Task: estimate the QSGW result for K3B6O10Cl [No. 160] (r²SCAN-relaxed geometry).
Answer: calculated band gap 10.11 eV

Q: What does revPBE+D3 give for CaMn2O4 marokite?
A: The spin moment of Mn is 3.04 μB.
In experiments on it, the ordered moment is 3.6 μB (orthorhombic, for Mn, 4.2 K).

Task: estimate the rVV10 result for BaV2O5(SeO3) [No. 62].
Answer: formation energy -2.31 eV/atom

Task: estimate the revTPSS result for Fe3P [No. 82].
Answer: net magnetic moment 1.43 μB/atom
As measured, it has a saturation moment per atom of 1.35 μB.

Task: estimate the PBE+U result for Y2Mo4O15 [No. 14].
Answer: calculated least direct gap 3.45 eV

Task: estimate the HSEsol result for delta′-LiAl3.
Answer: volume 16.0 Å³/atom

Q: What does AM05 give for δ-CsPbI3 [No. 62]?
A: The calculated least direct gap is 2.55 eV.

Q: What does revPBE give for wolframite-type ZnWO4?
A: The lattice constant a is 4.786 Å, the lattice constant b is 5.948 Å, the lattice constant c is 4.962 Å and the cell angle β is 91.70 degrees.
In the lab, it shows a = 4.689 Å (single crystal, 293 K, single-crystal X-ray diffraction, on the paper's own axes).